Computed values

We ran DFT (PBEsol) on Ca3PSb (Pmm2, No. 25) (-1.5% (010) biaxial strain) and found that its unit cell dimension a is 4.498 angstrom, its b is 5.299 angstrom, its c-axis lattice parameter is 6.915 angstrom, its volumetric mass density is 2.750 g/cm³, its average nearest-neighbor distance is 2.886 angstrom and its minimum first-shell coordination distance d_min of P is 2.833 angstrom.
We ran DFT (PBEsol) on high tridymite (silicon dioxide) and found that its unit cell dimension a is 5.286 angstrom, its c-axis lattice parameter is 8.626 angstrom, its volumetric mass density is 1.912 g/cm³ and its average nearest-neighbor distance is 1.618 angstrom. Experimentally, it has a = 5.04, c = 8.25 Å (high tridymite (hexagonal), high-temperature form, called alpha in source) and a density of 2.2 g/cm³ (high tridymite, high-temperature form).
When BaFe2S3 (Cmcm, No. 63) is calculated with DFT (PBE) (remark: doubtful), the unit cell dimension a is 8.754 angstrom, the b is 10.72 angstrom, the c-axis lattice parameter is 5.178 angstrom, the volumetric mass density is 4.719 g/cm³, the average nearest-neighbor distance is 2.351 angstrom and the minimum first-shell coordination distance d_min of Fe is 2.169 angstrom. Experiment gives BaFe2S3 (Cmcm) a = 8.784, b = 11.219, c = 5.286 Å (diffraction, on the paper's own axes).
We ran DFT (PBEsol) on In2Ga2AsSb3 (Cm) and found that its unit cell dimension a is 14.55 angstrom, its b is 4.386 angstrom, its c-axis lattice parameter is 7.604 angstrom, its volumetric mass density is 5.620 g/cm³, its average nearest-neighbor distance is 2.598 angstrom and its β (conventional cell) is 99.86 degrees.
We ran DFT (PBEsol) on Hf3ZrN4 (Pm-3m) and found that its unit cell dimension a is 4.516 angstrom, its volumetric mass density is 12.31 g/cm³ and its average nearest-neighbor distance is 2.258 angstrom.
When Ba3Si6N4O9 (P3, No. 143) (+1.5% (0001) biaxial strain) is calculated with DFT (PBEsol), the unit cell dimension a is 7.385 angstrom, the c-axis lattice parameter is 6.688 angstrom, the volumetric mass density is 4.104 g/cm³, the average nearest-neighbor distance is 1.799 angstrom, the minimum first-shell coordination distance d_min of Ba is 2.678 angstrom and the longest center-to-vertex distance in the Ba coordination polyhedron is 3.122 angstrom.
When ordered Sn0.25Si0.75 (P-4m2, No. 115) is calculated with DFT (PBEsol), the unit cell dimension a is 4.025 angstrom, the c-axis lattice parameter is 5.732 angstrom, the volumetric mass density is 3.629 g/cm³, the average nearest-neighbor distance is 2.432 angstrom, the minimum first-shell coordination distance d_min of Si is 2.391 angstrom and the longest center-to-vertex distance in the Si coordination polyhedron is 2.556 angstrom.
We ran PBE+D3(BJ) on NbMoS3Se (P3m1, No. 156) and found that its unit cell dimension a is 3.258 angstrom, its c-axis lattice parameter is 12.07 angstrom, its volumetric mass density is 5.446 g/cm³, its average nearest-neighbor distance is 2.453 angstrom, its minimum first-shell coordination distance d_min of Se is 2.534 angstrom and its longest center-to-vertex distance in the Se coordination polyhedron is 2.534 angstrom.
We ran DFT (PBEsol) on Hf2Ti2AlN3 (P-3m1, No. 164) (+0.75% (0001) biaxial strain) and found that its unit cell dimension a is 3.096 angstrom, its c-axis lattice parameter is 23.86 angstrom, its volumetric mass density is 8.744 g/cm³, its average nearest-neighbor distance is 2.244 angstrom, its minimum first-shell coordination distance d_min of N is 2.088 angstrom and its longest center-to-vertex distance in the N coordination polyhedron is 2.250 angstrom.
We ran PBE+D3(BJ) on CaCdBr4 (P2/m, No. 10) (+3% axial strain in the [001] direction) and found that its unit cell dimension a is 6.235 angstrom, its b is 4.068 angstrom, its c-axis lattice parameter is 7.283 angstrom, its volumetric mass density is 4.244 g/cm³, its average nearest-neighbor distance is 2.830 angstrom and its minimum first-shell coordination distance d_min of Ca is 2.880 angstrom.
When Sr2Fe2Al (C2) is calculated with DFT (PBE), the unit cell dimension a is 10.00 angstrom, the b is 6.100 angstrom, the c-axis lattice parameter is 9.568 angstrom and the β (conventional cell) is 121.4 degrees.
We ran DFT (PBEsol) on Ga7AlP2As6 (R3) and found that its unit cell dimension a is 9.701 angstrom, its c-axis lattice parameter is 11.90 angstrom, its volumetric mass density is 5.273 g/cm³ and its average nearest-neighbor distance is 2.392 angstrom.